rev-vdW-DF2 run on PbBrI (P3m1), sheet, 1 layer finished: calculated smallest direct gap = 2.984 eV
HSE06+D3(BJ)-ATM run on LaY4N5 (#166) finished: calculated smallest direct gap = 1.304 eV
HSE06@PBE run on BeZn2S2Te(0 1 0) surface (#44), 7.8 Å slab finished: calculated smallest direct gap = 2.478 eV
r2SCAN meta-GGA run on aluminum nitride (AlN), film with its surfaces parallel to the (110) planes, approx. thickness 11 Å, B instead of the outermost Al finished: calculated smallest direct gap = 1.940 eV
HSE06@PBE run on α-tin(II) sulfide(0 1 0) surface (#62), 8.1 Å slab finished: calculated smallest direct gap = 1.747 eV [lab value: bulk SnS (orthorhombic layered, Pnma): smallest direct gap = 1.33 eV (single crystal, 300 K, spectroscopic ellipsometry)]
GLLB-SC run on YGaO3 (#12) finished: calculated smallest direct gap = 5.801 eV
PBE0@PBE run on Na2PtH6(1 1 1) surface (#225), 12.5 Å slab finished: calculated smallest direct gap = 5.587 eV
PBEsol+D3(BJ) run on wurtzite gallium(III) phosphide (#186) finished: calculated smallest direct gap = 1.267 eV [lab value: GaP (P63mc): band gap = 2.19 eV (nanostructure, film, 10 K, photoluminescence excitation)]
DFT (PBE) run on cadmium(II) chloride (CdCl2) (#166), nanosheet, 1-layer finished: calculated smallest direct gap = 3.933 eV [lab value: bulk CdCl2 (R-3m): band gap = 6.4 eV (single crystal, near-normal-incidence reflectance)]
revPBE+D3(BJ) run on LaSH (P4/nmm), (100) surface, 8.1 Å film finished: calculated smallest direct gap = 1.353 eV
HSE06@PBE run on stannous oxide (SnO) (#31), nanosheet, 2-layer finished: calculated smallest direct gap = 3.279 eV [lab value: bulk SnO (P4/nmm): smallest direct gap = 2.5 eV]
HSE06 hybrid DFT run on HfTiSe4 (#11) finished: calculated smallest direct gap = 1.151 eV